DFT results

Crystal	Space group	lab value	Functional	Remark	Mean atomic volume [Å^3/atom]
Sn$_{2}$KSe$_{2}$S$_{2}$	#1	-	r²SCAN	-	31.7
Sc$_{2}$GeTe$_{4}$	#2	-	r²SCAN	-	30.0
MoMgSe$_{4}$	#13	-	r²SCAN	-	23.6
MoScO$_{4}$F	#12	-	GGA-PBEsol	-	17.0
MoTi$_{3}$Si$_{4}$	#36	-	GGA-PBEsol	-	14.3
Cu$_{3}$Ir	#129	-	PET-OMat-S (machine-learned potential)	-	12.6
Al$_{2}$Y$_{3}$N$_{5}$	#71	-	r²SCAN	-	12.4
ReMoS$_{3}$Se	#8	-	rVV10	-	19.1
GaInSe$_{3}$	#11	-	rVV10	-	28.3
PdLaGeN	#129	-	r²SCAN	-	17.6
Au$_{3}$CuRb$_{4}$O$_{8}$	#8	-	HSE	-	21.6
ordered Sr$_{0.5}$Ca$_{0.5}$I$_{2}$	#10	-	HSE06+D3	-	44.7
VO$_{2}$	#87	VO2 (P21/c): volume 9.84 Å³/atom (diffraction)	SevenNet-l3i5 (machine-learned potential)	doubtful: it relaxed to a cell whose proportions differ from the given one's by over 8%	12.6
AlInCu	Ima2	-	r²SCAN	-	17.0
Pd5Au4Bi	P4/mmm	-	GGA-PBEsol	-	16.6
Mg$_{2}$SbAsSe$_{6}$	#146	-	HSE06+D3	-	26.2